## Ag2NiO2 (space group R-3m, no. 166)
DFT-PBE results
volume: 12.4 Å³/atom
expt.: volume 11.82 Å³/atom (diffraction)

## Ag3Cu3Sn2 (space group Pm), -2% biaxial strain in the (100) plane
MACE-MPA-0 (machine-learned potential) results
volume: 16.8 Å³/atom

## ordered Hf0.5Zr0.5O2 (space group P21, no. 4), +1.6% biaxial strain in the (100) plane
DFT-PBE results
volume: 12.1 Å³/atom

## ordered In0.5Ga0.5P (space group P3m1, no. 156)
DFT-PBEsol results
volume: 22.7 Å³/atom